compound, space group, system, measured, theory, remark, result
SnAl2, #225, on the lattice of Mg2Sn, -, DFT-PBEsol, doubtful, electronic density of states near the Fermi level (within about 0.2 eV) 0.245 states/eV per atom
MoAs, I41md, -, -, DFT-PBEsol, -, ρ 8.918 g/cm³; mean nearest-neighbour distance 2.535 Å; lattice parameter a 3.326 Å; c 11.50 Å; Mo-site bond length averaged over the 6 nearest neighbours 2.539 Å
BN, #42, -, BN (F-43m): volume 5.91 Å³/atom (diffraction), GFN1-xTB (tight binding), -, V/N 9 Å³ per atom
TiN, -, -, bulk modulus 318 GPa (rock-salt), DFT-PBEsol, -, bulk modulus B 300 GPa
ZnTe, -, +0.5% biaxial strain in the (111) plane, unstrained ZnTe (F-43m): volume 28.22 Å³/atom (diffraction), bond-order (force field), -, V/N 28 Å³ per atom
B3 ZnO, -, -, -, DFT-PBE, -, energy difference ΔE with respect to the wurtzite phase 7.10 meV atom⁻¹
D022 NbPd3, I4/mmm, -, -, DFT-PBEsol, -, product of resistivity and electron mean free path in the ab plane 11.78 10⁻¹⁶ Ω m²; ρλ along the c-axis 18.35 10⁻¹⁶ Ω m²
GeSi3, P3m1, "+1.6% biaxial strain in the (0001) plane, other dimensions held", -, hybrid DFT (HSE06), -, "calculated direct gap Eg,dir 1.190 eV"
ordered Sc0.5Ga0.5N, #156, -, -, DFT-PBE, -, E_f -1.0 eV atom⁻¹
ZnBeSeTe, #156, +1.5% biaxial strain in the (0001) plane, -, DFT-PBEsol, -, lowest Γ-point phonon frequency excluding acoustic modes (imaginary reported as negative) 58.55 cm⁻¹; average lattice thermal conductivity at room temperature 18.64 W/m·K; 300 K lattice thermal conductivity (LTC) transverse to the c axis 20.31 W/m·K; lattice thermal conductivity in the c direction at room temperature 15.30 W/m·K; direction-averaged lattice contribution to the thermal conductivity at room temperature with every element isotopically pure 20.38 W/m·K
half-Heusler BiNiSc, -, -, -, PET-OMat-S (machine-learned potential), -, average lattice thermal conductivity at room temperature 9.569 W/m·K; direction-averaged lattice contribution to the thermal conductivity at room temperature with every element isotopically pure 9.675 W/m·K
Ir2Ca, #227, on the lattice of SrIr2, -, DFT-PBE, -, electronic density of states near the Fermi level (within about 0.2 eV) 1.070 states/eV per atom
GaN, -, +1.5% biaxial strain in the (0001) plane, "unstrained GaN (P63mc): band gap 3.36 eV (300 K, direct)", HSE06@PBE, -, "calculated direct gap Eg,dir 2.997 eV"
fluorite-type SrCl2, #225, at 0.5 GPa, "SrCl2 (fluorite, Fm-3m) at ambient pressure: bulk modulus 33.5 GPa (single crystal, 300 K, adiabatic, Hill average from single-crystal elastic constants, ultrasonic pulse)", PET-OMAD-S (machine-learned potential), -, bulk modulus B 38 GPa
zinc-blende GaP, F-43m, -, electron mass 0.254 m_e, RPBE+D3, doubtful, electron band mass 0.11 m0
ordered In0.5Al0.5N, #156, -, -, DFT-PBEsol, without LO-TO splitting, highest Γ-point phonon frequency 707 cm⁻¹
CdP2O6, #162, -, -, DFT (r2SCAN), -, electron band mass 0.37 m0
AlCu2Mo, #216, -, -, WC, -, electronic density of states near the Fermi level (within about 0.2 eV) 1.068 states/eV per atom; mean Fermi speed 2.141 10⁵ m/s; spin polarization near the Fermi level 8.34 %; largest local spin magnetic moment μ_spin 0.480 Bohr magnetons
BPSe4, #82, -, -, DFT (LDA), -, V/N 21 Å³ per atom
wurtzite HgTe, P63mc, -, "HgTe (F-43m): Poisson's ratio 0.35 (290 K, Hill average from single-crystal stiffnesses), longitudinal speed of sound 2.76 km/s (298 K); HgTe (sphalerite, F-43m): Debye temperature 141 K", DFT (LDA), -, C44 11.87 GPa; Poisson's ratio from the Hill-averaged bulk and shear moduli 0.364; polycrystalline longitudinal elastic wave velocity vl 2.865 km s⁻¹; transverse acoustic velocity vT in polycrystalline form 1.326 km s⁻¹; elastic-constant Debye temperature TD 137.8 K
PbSb2O6, #162, -, -, DFT (LDA), -, E_f -1.6 eV atom⁻¹
tetragonal rutile SnO2, -, -1.5% biaxial strain in the (001) plane, -, rigid-ion Morse (force field), -, energy relative to the unstrained structure 7.008 meV atom⁻¹; mean in-plane stress σ∥ (positive = tensile) -6.402 GPa
AlBAs2, #115, at 6 GPa, -, GW (G0W0 from PBE), -, calculated E_gap 1.1 eV
InP, -, -, "thermal conductivity 68 W/(m K) (zincblende, 298 K)", PET-MAD-S 1.6 (machine-learned potential), -, average lattice thermal conductivity at room temperature 71.31 W/m·K; direction-averaged lattice contribution to the thermal conductivity at room temperature with every element isotopically pure 72.00 W/m·K